* Sc2InN3 (space group Pmmn, No. 59): BEEF-vdW (remark: doubtful: it includes the strain energy of another functional's geometry) formation energy from the elements -1.11 eV/atom
* GaSe, neutral Ga vacancy in a sheet, 36-atom cell: HSE06 calculated largest gap near EF 1.357 eV, cell spin magnetic moment 1 μ_B, maximum atom-resolved spin moment 0.040 μ_B
* ZrRuIrRh (space group Pmmm, No. 47): MACE-MPA-0 (machine-learned potential) atomic volume 15.7 Å³ per atom
* RuAl12 (space group Im-3, No. 204), neutral aluminum vacancy, 26-atom host supercell: r2SCAN mean radial shift ⟨Δr⟩ of the defect's first neighbours (negative if inward) -0.038 Å, greatest distance moved by any host atom 0.193 Å
* Pd3AgCu2 (space group P-3m1, No. 164), neutral palladium-on-silver antisite defect, 54-atom supercell, referenced to the pure elements: r2SCAN E_form -0.09 eV
* Sc5RhAu4 (110) surface (space group P4/mmm, No. 123), 7.0 Å thick film: HSE06 (remark: doubtful: it includes the strain energy of another functional's geometry) surface energy γ 1.24 J/m^2
* HfTiS4 (space group Imma): HSE06 (remark: doubtful: it includes the strain energy of another functional's geometry) energy relative to the composition-weighted average of TiS2 and HfS2 in their Fd-3m forms 8.455 meV/atom
* InGa3N2As2 (space group R3m), O substituting for N (next to 4 Ga), 25% O: GAM calculated energy of the lowest unoccupied state relative to the highest occupied state 0.000 eV
* K2NaMnCl6 (space group I4/m): GW (G0W0@r2SCAN) calculated energy of the lowest unoccupied state relative to the highest occupied state 2.876 eV
* Fe4Co3 (space group R-3m), (0001) surface, 11.3 Å film: BEEF-vdW (remark: doubtful: it includes the strain energy of another functional's geometry) surface energy γ 2.42 J/m^2
* Mg6IrBi2 (space group P31m, No. 157), cobalt-for-iridium substitution, 1/6 substitution: r2SCAN+rVV10 average DOS within approximately ±0.4 eV of the Fermi level 0.275 states/eV per atom, spin polarization around the Fermi energy 0.23 %, maximum atom-resolved spin moment 1.284 μ_B
* Ti2Ag3 (space group P4/nmm), (100) surface, 8.3 Å film: PBEsol (remark: doubtful) average DOS within approximately ±0.2 eV of the Fermi level 0.992 states/eV per atom, spin polarization around the Fermi energy 6.88 %, maximum atom-resolved spin moment 1.218 μ_B
* Sr2Ca4La (space group P3m1), neutral Sr-on-La antisite, 28-atom cell: MGGAC average DOS within approximately ±0.4 eV of the Fermi level 1.124 states/eV per atom
* Hf4InC2Sb (space group P-6m2): PET-OMat-S (machine-learned potential) lowest ω_opt(Γ) (< 0 if imaginary) 46.67 cm^-1
* WC-type VN: PET-MAD-S 1.6 (machine-learned potential) stiffness matrix element C44 237.6 GPa, Poisson's ratio (Voigt–Reuss–Hill average) 0.164, polycrystalline longitudinal sound velocity 10.10 km/s, transverse wave speed cT in a polycrystalline solid 6.405 km/s, elastic Debye temperature θD 1026 K; vs measured: VN (Fm-3m): Poisson's ratio 0.256 (film, VRH average of measured elastic constants), Debye temperature 420 K (calorimetric)
* PtAl4Si (space group R-3m, No. 166), neutral platinum vacancy, 24-atom supercell, referenced to the pure elements: HSE06 (remark: doubtful: it includes the strain energy of another functional's geometry) E_form 4.38 eV
* reidite (ZrSiO4) (space group I41/a), In substituting for Si, 1 in 10: HSE06 calculated largest gap near EF 5.590 eV, calculated energy of the lowest unoccupied state relative to the highest occupied state 0.058 eV, cell spin magnetic moment 1 μ_B, maximum atom-resolved spin moment 0.123 μ_B; vs measured: undoped ZrSiO4 (phase not stated): band gap 6.5 eV (approximate)
* Hf5PtZn4 (space group P4/mmm, No. 123), mercury-for-zinc substitution (next to 8 Hf, 1 Pt and 5 Zn), 1/16 substitution: PBEsol average DOS within approximately ±0.4 eV of the Fermi level 0.591 states/eV per atom
* SnPt3Se8 (space group C2/m, No. 12), neutral selenium vacancy (site 3 of 4), 24-atom host supercell: r2SCAN+rVV10 mean radial shift ⟨Δr⟩ of the defect's first neighbours (negative if inward) 0.076 Å, greatest distance moved by any host atom 0.116 Å
* LaFe2PN (100) surface (space group Cmcm, No. 63), 7.5 Å thick film: HSE06 work function 3.31 eV
* TaV4Pd (space group Cmmm, No. 65): LDA (remark: doubtful: it includes the strain energy of another functional's geometry) formation energy from the elements -0.07 eV/atom
* SrTa4O11 (space group P6_322, No. 182), copper-for-tantalum substitution (site 1 of 2), 1/8 substitution: DD-RSH-CAM calculated largest gap near EF 3.471 eV, calculated energy of the lowest unoccupied state relative to the highest occupied state 2.443 eV
* Ca3Pt2Rh2Ge4 (space group Immm, No. 71): MVS average DOS within approximately ±0.4 eV of the Fermi level 0.366 states/eV per atom
* Ta2VC2, (11-20) film, about 9 Å thick (on the ordered crystal's own axes), with Nb for the outermost Ta: HSE06 calculated band-gap energy 0.00 eV